Computed values

According to rVV10, ordered Ga0.75Al0.25N [R-3m] (under biaxial strain of -0.75% in the (0001) plane) has a harmonic mean of the directional hole effective masses of 0.737 m_e. At the HSE06@PBE level, a 2D slab of gallium selenide (+1% uniaxial strain along the shortest lattice vector) shows a calculated band-gap energy of 2.5 eV. Experimentally, MoN (hexagonal) has a density of 9.18 g/cm³ (theoretical density). At the PBEsol level, molybdenum mononitride [P6_3/mmc] shows a length of lattice vector a of 2.831 Å, a unit-cell edge length c of 11.30 Å, a D_calc of 9.308 g/cm^3 and an average nearest-neighbor distance of 2.146 Å. At the PW91 level, MgLi [P4/mmm] (constrained to the LiBi lattice) shows a DOS near EF (about ±0.2 eV) of 0.445 states/eV per atom. At the LDA level, NaCl-type silver(I) fluoride (-1.2% [001] uniaxial strain) (remark: doubtful) shows a DOS near EF (about ±0.2 eV) of 0.251 states/eV per atom. According to LDA, lead metastannate [Amm2] (remark: doubtful: it includes the strain energy of another functional's geometry) has a ΔHf of -1.7 eV/atom. According to PBEsol, NbTaC [P2/m] has a calculated band-gap energy of 0.0 eV. According to AM05, Ta6CN2 [P-31m] (P-31m configuration, 33% heteroatomic pairs) has a DOS near EF (about ±0.4 eV) of 0.315 states/eV per atom. According to HSE06, AlRuBi2O6 [C2/m] has a calculated band-gap energy of 0.0 eV. According to PBEsol, TaWC2 [C2/m] (-2.25% biaxial strain in the (001) plane) has a length of lattice vector a of 10.07 Å, a unit-cell edge length b of 3.034 Å, a unit-cell edge length c of 5.519 Å, a D_calc of 15.57 g/cm^3, an average nearest-neighbor distance of 2.132 Å and a distance from tungsten to the closest atom in its first coordination shell of 2.117 Å. According to PET-OMat-S (machine-learned potential), Al2V3Mo3 [Pmm2] (remark: without LO-TO splitting) has a maximum zone-center phonon frequency (no LO-TO splitting) of 356 1/cm. At the PET-OMat-S+D3(BJ) (machine-learned potential) level, ordered ZnSe0.4Te0.6 [I-4m2] (-1.5% [001] uniaxial strain) shows an atomic volume of 26 Å3/atom. According to PBEsol, MAB phase AlMo2B2 has a ΔHf of -0.5 eV/atom. At the PBEsol level, Ge3Si11 [R3m] (remark: doubtful: the gap is so narrow that the bands may be inverted) shows an electron band mass of 0.27 m_e. In the lab, NiLa2O4 (P42/ncm) at ambient pressure shows an ordered moment of 1.7 μB (for Ni, roughly). At the PBE+rVV10L level, NiLa2O4 [I4/mmm] (at 2 gigapascals) shows a DOS near EF (about ±0.2 eV) of 0.398 states/eV per atom, a spin polarization ratio near the Fermi energy of -73.35 % and a maximum site-projected spin moment of 0.894 Bohr magnetons. At the PET-OMat-S (machine-learned potential) level, GaIn2S3 [Immm] (under biaxial strain of -0.75% in the (001) plane) shows an E_strained − E_unstrained of 0.654 meV per atom and an average in-plane stress (tensile positive) of -0.653 GPa.